Simulation summary

Q: What does DFT-PBE give for Al2PAs (space group P-4m2, no. 115)?
A: The volume per atom is 22 A^3/atom.

Measurements on InSb (F-43m) find a volume of 33.85 Å³/atom (diffraction).
Q: What does r²SCAN+rVV10 give for InSb (space group P4/nmm, no. 129)?
A: The volume per atom is 29 A^3/atom.

Task: estimate the DFT-PBEsol result for Ge2Sb2S5 (space group Cm, no. 8) (-0.8% uniaxial strain along [001]).
Answer: volume per atom 22 A^3/atom

When CuInO2 (R-3m) is measured, the volume is 13.60 Å³/atom (diffraction).
Q: What does DFT-PBE give for 2H-CuInO2 (space group P6_3/mmc, no. 194)?
A: The volume per atom is 14 A^3/atom.

In the lab, K2MoO4 (C2/m) shows a volume of 18.21 Å³/atom (diffraction).
Q: What does PET-OMAD-S (machine-learned potential) give for K2MoO4 (space group Fd-3m, no. 227)?
A: The volume per atom is 17 A^3/atom.

Task: estimate the rev-vdW-DF2 result for TaMoPt2Se8 (space group P-6m2) (-0.8% uniaxial strain along [1-100]).
Answer: volume per atom 21 A^3/atom

Task: estimate the DFT-PBE result for PdNiGe (space group P4/nmm, no. 129) (+1.5% biaxial strain in the (001) plane).
Answer: volume per atom 14 A^3/atom

Q: What does DFT-PBE give for WCrSiN (space group Pmm2, no. 25)?
A: The volume per atom is 12 A^3/atom.

Q: What does DFT-PBE give for GaAl2Sb3 (space group P3m1, no. 156)?
A: The volume per atom is 30 A^3/atom.

Q: What does AM05 give for MnNbP2 (space group P-3m1, no. 164) (at 1.5 GPa)?
A: The volume per atom is 14 A^3/atom.

In the lab, CO2 (Pa-3) shows a volume of 14.82 Å³/atom (150 K, diffraction).
Task: estimate the TPSS result for CO2 (space group Fd-3m, no. 227).
Answer: volume per atom 11 A^3/atom

Q: What does DFT-PBEsol give for Ba2YTaO6 (space group P4/mmm) (+2% uniaxial strain along [110])?
A: The volume per atom is 15 A^3/atom.

Task: estimate the DFT-PBEsol result for Sn2Mo2N5F5 (space group Pm, no. 6).
Answer: volume per atom 15 A^3/atom

Q: What does LAK give for Sn5S2Se3 (space group C2/m, no. 12)?
A: The volume per atom is 29 A^3/atom.

Q: What does vdW-DF-C09 give for MgZn2O3 (space group I-4m2) (+1.2% biaxial strain in the (001) plane)?
A: The volume per atom is 12 A^3/atom.

Experimentally, RuP2 (Pnnm) has a volume of 14.42 Å³/atom (diffraction).
Q: What does DFT-PBE give for marcasite-type RuP2 (space group Pnnm)?
A: The volume per atom is 15 A^3/atom.

Measurements on Ir (Fm-3m) at ambient pressure find a volume of 14.15 Å³/atom (diffraction).
Q: What does DFT-PBEsol give for hcp Ir (space group P6_3/mmc, no. 194) (at 15 GPa)?
A: The volume per atom is 14 A^3/atom.

In the lab, unstrained SiO2 (Fd-3m) shows a volume of 15.04 Å³/atom (diffraction).
Q: What does DFT-PBE give for SiO2 (space group Fd-3m, no. 227) (+2% biaxial strain in the (110) plane)?
A: The volume per atom is 18 A^3/atom.

Task: estimate the DFT-PBEsol result for CdInGaSe4 (space group P222, no. 16).
Answer: volume per atom 27 A^3/atom

In experiments on unstrained Bi (R-3m), the volume is 35.39 Å³/atom (diffraction).
Q: What does DFT-PBE give for Bi-IV (space group Cmce) (-0.5% biaxial strain in the (001) plane)?
A: The volume per atom is 32 A^3/atom.

Task: estimate the DFT-PBEsol result for NbMo (space group Cmmm, no. 65).
Answer: volume per atom 16 A^3/atom

Task: estimate the DFT-PBE result for KSn3P3 (space group Pnma, no. 62) (-3.6% uniaxial strain along [010]).
Answer: volume per atom 29 A^3/atom

Q: What does r²SCAN+rVV10 give for InBN2 (space group P-3m1)?
A: The volume per atom is 14 A^3/atom.

Q: What does DFT (LDA) give for HgZnSSe (space group P3m1, no. 156) (+0.8% biaxial strain in the (0001) plane)?
A: The volume per atom is 23 A^3/atom.